r2SCAN+rVV10 run on tetragonal TlSe (I4/mcm) finished: phononic thermal conductivity κph parallel to the crystallographic a axis at room temperature from the BTE at the r2SCAN level = 0.37 W m-1 K-1, b-axis lattice thermal conductivity at room temperature from the Boltzmann transport equation with r2SCAN = 0.37 W m-1 K-1, lattice thermal conductivity along the c axis at room temperature (BTE, r2SCAN) = 0.94 W m-1 K-1, phonon mean free path at 50% cumulative lattice thermal conductivity at room temperature (BTE, r2SCAN) = 3.6 nm, direction-averaged phonon thermal conductivity of the isotopically pure crystal at room temperature from the Boltzmann transport equation with r2SCAN = 0.56 W m-1 K-1, proportion of heat-carrying phonon scattering due to four-phonon interactions in an r2SCAN BTE calculation at room temperature = 33.6 %; vs experiment: thermal conductivity = 0.62 W/(m K) (295 K, less the electrons' part, lattice part)
r2SCAN+rVV10, with HSE06's ε∞ run on Gd3InO6 (Ia-3) finished: maximum zone-center phonon frequency with LO-TO splitting = 597 cm⁻¹, total width of the hyperbolic bands = 0 cm⁻¹
r2SCAN+rVV10, harmonic run on ZnAl2Te4 (I-4) finished: r2SCAN minimum phonon frequency ω_min over cell-doubling modes (< 0 if imaginary) = 39 cm⁻¹, r2SCAN frequency of the highest-lying Γ phonon before the LO-TO correction = 330 cm⁻¹, frequency of the lowest-lying optic mode at the Brillouin-zone centre (r²SCAN, imaginary taken as negative) = 64 cm⁻¹, phonon DOS centroid (r2SCAN) = 160 cm⁻¹, DFT-r2SCAN zero point energy = 29.8 meV atom⁻¹, ratio of upper to lower edge energy of the lowest-energy phonon gap with the r2SCAN meta-GGA (taken as 1 if gapless) = 1.11
r2SCAN+U with independent particles and r2SCAN+U's gap, at long wavelengths run on O4SiV2 (No. 227) finished: long-wavelength birefringence in the independent-particle approximation = 0.012, independent-particle refractive index in the long-wavelength limit = 2.12
r2SCAN+rVV10, at 300 K with vibrations run on Nb3Se2 (No. 139) finished: r2SCAN volume at room temperature including vibrational effects = 19.72 A^3/atom
DFT (r2SCAN) run on AgCoF6 (No. 2) finished: average volume per atom = 12.2 A^3/atom
DFT (r2SCAN) run on C2Sc2Ta (No. 156) finished: formation energy from the elements = -0.56 eV atom⁻¹
DFT (r2SCAN) run on Co4FePr (No. 187) (remark: 4f moments left out) finished: magnetic moment per atom = 1.51 μB per atom